DFT results

optB86b-vdW run on MnNi [No. 166], on the lattice of RuNi finished: magnetization M = 1.64 Bohr magnetons per atom
GW (G0W0@PBE) run on Hf2CO2 [I-4m2], at 3 GPa finished: calculated smallest direct gap = 1.287 eV
PBEsol+D3(BJ) run on magnesium antimonide [No. 164], +1% biaxial strain in the (11-20) plane finished: volume = 25.3 Å³ per atom; vs lab value: unstrained Mg3Sb2 (P-3m1): volume = 26.18 Å³/atom (diffraction)
SevenNet-l3i5 (machine-learned potential) run on MnVAsP [P3m1] finished: wavenumber of the lowest-lying optical phonon at the Brillouin zone centre (negative if imaginary) = 150.5 cm-1
PBEsol run on Bi2LiNbO6 [No. 6], +3% biaxial strain in the (010) plane, other dimensions held finished: strain energy = 5.988 meV per atom, average in-plane stress (tensile positive) = 2.344 GPa
PBE run on Hf6N7Zr [No. 12], +0.8% biaxial strain in the (001) plane finished: DOS near E_F (about ±0.4 eV) = 0.323 states/eV per atom, strain energy = 2.307 meV per atom, average in-plane stress (tensile positive) = 4.016 GPa
SevenNet-l3i5+D3(BJ) (machine-learned potential) run on MgTaNbO6 [P-421m], +3% biaxial strain in the (100) plane, other dimensions held finished: strain energy = 25.22 meV per atom, average in-plane stress (tensile positive) = 10.90 GPa
PET-OMat-S (machine-learned potential) run on Cu2O [Pn-3m] finished: second-order elastic constant C11 = 100.0 GPa, second-order elastic constant C12 = 111.0 GPa, second-order elastic constant C44 = 4.15 GPa; vs lab value: C11 = 121 GPa (cuprite, simple cubic, quoted earlier experiment), C12 = 105 GPa (cuprite, simple cubic, quoted earlier experiment), C44 = 13.6 GPa (cuprite, 293 K)
PBE run on AsBiCd2Te6 [No. 157] finished: calculated E_gap = 0.00 eV
PBE run on Ta5W2C7 [R-3m], +0.75% biaxial strain in the (0001) plane finished: volume = 11.1 Å³ per atom
PBEsol run on S5Se2Sn4Te [No. 8], +2.25% biaxial strain in the (001) plane finished: strain energy = 6.394 meV per atom, average in-plane stress (tensile positive) = 1.788 GPa
PET-OMat-S (machine-learned potential) run on zircon (ZrSiO4), -0.75% biaxial strain in the (001) plane finished: volume = 11.1 Å³ per atom; vs lab value: unstrained ZrSiO4 (I41/amd): volume = 10.94 Å³/atom (diffraction)
PBEsol run on FeNiO2 [C2/m] finished: maximum local spin moment = 3.307 μB
PBEsol run on gallium(II) sulfide, atomically thin sheet finished: calculated E_gap = 2.47 eV
r2SCAN+D3(BJ) run on AlAs2B4N3 [No. 8], at 4 GPa finished: volume = 12.1 Å³ per atom
PBE run on Co3Er4Ga16 [No. 123] finished: volume = 17.4 Å³ per atom
PBE run on Ba3MgP2O [P4/mmm] finished: wavenumber of the lowest-lying optical phonon at the Brillouin zone centre (negative if imaginary) = -122.3 cm-1
HSE06@PBE run on GeO7SiY2 [No. 8], -1.5% uniaxial strain along [001] finished: calculated E_gap = 6.15 eV
PBE run on potassium peroxide [No. 189] finished: volume = 18.9 Å³ per atom; vs lab value: KO (Cmce): volume = 19.10 Å³/atom (diffraction)
GW (G0W0@PBE) run on ordered Mg0.5Zn0.5O [No. 156] finished: calculated E_gap = 3.58 eV; vs lab value: Mg0.5Zn0.5O (alloy, P63mc): band gap = 4.5 eV (film)
rev-vdW-DF2 run on C4Ge2Si3Sn3 [No. 156], -4.5% uniaxial strain along [1-100] finished: volume = 16.3 Å³ per atom
HSE06 run on chromium(III) oxychloride, atomically thin sheet finished: magnetization M = 1.00 Bohr magnetons per atom
Stillinger-Weber (force field) run on CdSe3Te3Zn5 [No. 156] (remark: without LO-TO splitting) finished: top zone-centre optical mode = 316 cm-1
PBEsol run on AgCl6CsInK [No. 129] finished: calculated smallest direct gap = 0.768 eV